DFT results

PET-OMat-S (machine-learned potential) predicts that Nb3Ru2Mo (Amm2) has a V/N of 16.4 Å^3/atom.
r²SCAN predicts that InBP2 (Pmc21) has a V/N of 17.7 Å^3/atom.
PET-OMAD-S (machine-learned potential) predicts that 4H-SiC (at 15 GPa) has a V/N of 9.7 Å^3/atom. When SiC (R3m) at ambient pressure is measured, the volume is 10.36 Å³/atom (diffraction).
PBEsol+D3(BJ) gives InSe (P-1, triclinic) (remark: doubtful: it relaxed to a cell whose proportions differ from the given one's by over 8%) a V/N of 24.3 Å^3/atom.
rVV10 gives ZrTi₂Se₆ (R-3, rhombohedral) (+3% biaxial strain in the (0001) plane) a V/N of 24.6 Å^3/atom.
LDA gives Cu3O (P6322) a V/N of 10.6 Å^3/atom.
LDA gives PbCdSn₂Se₄ (Pmmm, orthorhombic) a V/N of 25.1 Å^3/atom.
HSEsol gives ordered Hg₀.₄Zn₀.₆S (R3m, rhombohedral) a V/N of 21.5 Å^3/atom.
HSE06 gives CsCuSe (Cmcm, orthorhombic) a V/N of 43.8 Å^3/atom.
r²SCAN+rVV10 gives Zr₂V₂CN₃ (Cmmm, orthorhombic) a V/N of 10.7 Å^3/atom.
MACE-MPA-0 (machine-learned potential) gives Cr₃MnIn₂ (P4mm, tetragonal) a V/N of 15.5 Å^3/atom.
SCAN0 predicts that Cd₂Hg₂SeTe₃ (P3m1, trigonal) has a V/N of 32.8 Å^3/atom.
r²SCAN gives K3MgCdBiO6 (C2) a V/N of 14.5 Å^3/atom.
PBEsol gives La₃Sn (Pm-3m, cubic) a V/N of 30.2 Å^3/atom. When it is measured, the volume is 33.65 Å³/atom (diffraction).
HSE06 gives stannite Cu2CdGeSe4 (I-42m) (-3.6% biaxial strain in the (001) plane) a V/N of 22.7 Å^3/atom.
r²SCAN+SOC predicts that LaCu₂Pt₃ (Cmmm, orthorhombic) has a V/N of 17.3 Å^3/atom.